Computed values

- rhombohedral PdSnF6 (palladium tin fluoride) (space group R-3), -0.75% biaxial strain in the (0001) plane: mBEEF V/N 15.5 Å³/atom
- hexagonal Rb2Ag2SeTe (space group P-6m2), -2% biaxial strain in the (10-10) plane: r2SCAN meta-GGA V/N 31.3 Å³/atom
- orthorhombic Ta-Ir compound Ta3Ir5 (space group Amm2), at 12 GPa: DFT (PBEsol) electronic DOS in a window of about ±0.2 eV centered on the Fermi energy 0.539 states/eV per atom
- tetragonal CuAlCl4 (copper aluminum chloride) (space group I-4): r2SCAN meta-GGA V/N 24.9 Å³/atom [experiment: CuAlCl4 (Pna21): volume = 25.06 Å³/atom (293 K, diffraction)]
- tetragonal LaAu2Zn2B (lanthanum gold zinc boride) (space group P4/mmm): r2SCAN meta-GGA V/N 18.2 Å³/atom
- tetragonal ZrCoNiSi2 (zirconium cobalt nickel silicide) (space group I-4m2): HSE06 hybrid DFT bulk elastic modulus 173 GPa
- Sr3Al2As4 (space group C2/c), at 0.5 GPa: r2SCAN meta-GGA unit-cell parameter a 13.51 angstrom, cell length b 10.45 angstrom, c 6.822 angstrom, calculated density 4.255 g/cm3, mean nearest-neighbor separation 2.672 angstrom, minimum distance from Sr to its nearest neighbors 3.064 angstrom [experiment: Sr3Al2As4 (monoclinic, C2/c) at ambient pressure: density = 4.259 g/cm³ (200 K, from X-ray cell)]
- tetragonal Ag-Al compound AgAl4 (space group I4/mmm): WC calculated energy band gap 0.00 eV